DFT results

DFT-PBEsol predicts that PdTe2 in Pa-3 (at 4 GPa) has an average volume per atom of 23.0 Å³ per atom. In the lab, PdTe2 (P-3m1) at ambient pressure shows a volume of 23.90 Å³/atom (113 K, diffraction).

DFT-PBE gives α-gallium phosphate (-1% uniaxial strain parallel to [11-20]) a conduction-band effective mass of 0.52 m0.

DFT (r2SCAN) gives luzonite Ga3AlAs4 ((001) plane strained biaxially by +2.4%) an average volume per atom of 23.5 Å³ per atom.

DFT (r2SCAN) gives HfGe2Si3N8 in C2 a shortest Si–neighbor distance in the first coordination shell of 1.702 Å and a longest Si bond length in the first coordination shell of 1.823 Å.

SevenNet-l3i5 (machine-learned potential) gives Sc2InAlN4 in Cmmm a ΔE_f of -1.13 eV per atom.

DFT-PBE gives beta-quartz silica (-0.5% uniaxial strain parallel to [0001]) an energy relative to the unstrained structure of 0.115 meV per atom and a σ (uniaxial, tension positive) of -0.498 GPa.

PET-OMat-S (machine-learned potential) predicts that Sb2Ga3AlP6 in P1 has a ΔE_f of -0.17 eV per atom.

MACE-MPA-0 (machine-learned potential) gives HfTiNb2Si8 in Imm2 a compression modulus of 167 GPa.